Calculated properties

compound; space group; case; functional; result; measured
AlIr2Ta; P4/mmm; -; MACE-MPA-0 (machine-learned potential); "Voigt–Reuss–Hill shear modulus 124.6 GPa; Hill-averaged Young's modulus 324.3 GPa; single-crystal elastic constant C11 488.1 GPa; single-crystal elastic constant C12 161.1 GPa; single-crystal elastic constant C13 192.7 GPa; single-crystal elastic constant C33 388.8 GPa"; -
AlInN2; P3m1; +1.6% biaxial strain in the (0001) plane; DFT-PBEsol; "Voigt–Reuss–Hill shear modulus 74.63 GPa; Hill-averaged Young's modulus 191.7 GPa; single-crystal elastic constant C11 244.3 GPa; single-crystal elastic constant C12 93.85 GPa; single-crystal elastic constant C13 89.96 GPa"; -
HfZr2N3; I4/mmm; -; PET-OMAD-S (machine-learned potential); "Voigt–Reuss–Hill shear modulus 144.1 GPa; Hill-averaged Young's modulus 363.5 GPa; single-crystal elastic constant C11 432.8 GPa; single-crystal elastic constant C12 221.2 GPa; single-crystal elastic constant C13 108.9 GPa; single-crystal elastic constant C33 541.9 GPa"; -
rock-salt BaO; Fm-3m; at 6 GPa; DFT-PBEsol; "Voigt–Reuss–Hill shear modulus 41.23 GPa; Hill-averaged Young's modulus 109.4 GPa; single-crystal elastic constant C11 190.5 GPa; single-crystal elastic constant C12 62.04 GPa; single-crystal elastic constant C44 30.42 GPa"; "BaO (Fm-3m) at ambient pressure: C12 = 50 GPa, C44 = 35.5 GPa (single crystal, 293 K, ultrasonic); BaO (cubic, Fm-3m) at ambient pressure: C11 = 122 GPa (single crystal, 298 K); BaO (rock salt, Fm-3m) at ambient pressure: shear modulus = 36.79 GPa (296 K, adiabatic, Hill average of single-crystal constants, ultrasonic pulse)"
Al3CuPt; P3m1; -; EAM (force field); "Voigt–Reuss–Hill shear modulus 12.55 GPa; Hill-averaged Young's modulus 35.93 GPa; single-crystal elastic constant C11 108.4 GPa; single-crystal elastic constant C12 99.79 GPa; single-crystal elastic constant C13 59.99 GPa; single-crystal elastic constant C33 130.8 GPa"; -
fcc Li; -; -; PET-OMAD-S (machine-learned potential); "Voigt–Reuss–Hill shear modulus 6.42 GPa; Hill-averaged Young's modulus 16.61 GPa; single-crystal elastic constant C11 17.18 GPa; single-crystal elastic constant C12 11.55 GPa; single-crystal elastic constant C44 11.04 GPa; Poisson's ratio νH in the Hill approximation 0.294"; "Li (Im-3m): Poisson's ratio = 0.381 (acoustic pulse-echo); Li (bcc, Im-3m): Young's modulus = 11.7 GPa; Li (phase not stated): shear modulus = 4.24 GPa (83 K)"
NiAs-type SnPt; -; at 4 GPa; PET-OMAD-S (machine-learned potential); "Voigt–Reuss–Hill shear modulus 48.05 GPa; Hill-averaged Young's modulus 130.8 GPa; single-crystal elastic constant C11 195.0 GPa; single-crystal elastic constant C12 144.6 GPa; single-crystal elastic constant C13 108.3 GPa; single-crystal elastic constant C33 309.6 GPa"; -
B4P3N; Cm; -; DFT-PBEsol; "Voigt–Reuss–Hill shear modulus 160.6 GPa; Hill-averaged Young's modulus 376.2 GPa; maximum phonon frequency at Γ (simulation cell) 905.8 cm⁻¹; ΔH_mix relative to BN (P63mc) and BP (P63mc) 353.4 meV per atom; Poisson's ratio νH in the Hill approximation 0.171; empirical Vickers hardness estimate 24.25 GPa"; -
AlMo3; P4/mmm; -; DFT-PBEsol; "Voigt–Reuss–Hill shear modulus 77.44 GPa; Hill-averaged Young's modulus 208.4 GPa; single-crystal elastic constant C11 299.9 GPa; single-crystal elastic constant C12 176.0 GPa; single-crystal elastic constant C13 190.8 GPa; single-crystal elastic constant C33 308.3 GPa"; -
alpha-alane (AlH3); -; at 6 GPa; DFT (LDA); "Voigt–Reuss–Hill shear modulus 62.03 GPa; Hill-averaged Young's modulus 143.4 GPa; single-crystal elastic constant C11 140.8 GPa; single-crystal elastic constant C12 14.42 GPa; single-crystal elastic constant C13 39.14 GPa"; -
B2 YZn; Pm-3m; -; DFT-PBEsol; "Voigt–Reuss–Hill shear modulus 35.17 GPa; Hill-averaged Young's modulus 89.79 GPa; single-crystal elastic constant C11 97.06 GPa; single-crystal elastic constant C12 51.97 GPa; single-crystal elastic constant C44 47.38 GPa; Poisson's ratio νH in the Hill approximation 0.277"; C11 = 94 GPa, C12 = 46.5 GPa (single crystal, single-crystal measurement), C44 = 47.3 GPa (single crystal, single-crystal measurement)
Al2CuTi; P3m1; -; PET-MAD-S 1.6 (machine-learned potential); "Voigt–Reuss–Hill shear modulus 36.25 GPa; Hill-averaged Young's modulus 96.49 GPa; single-crystal elastic constant C11 128.8 GPa; single-crystal elastic constant C12 84.51 GPa; single-crystal elastic constant C13 56.67 GPa; single-crystal elastic constant C33 209.6 GPa"; -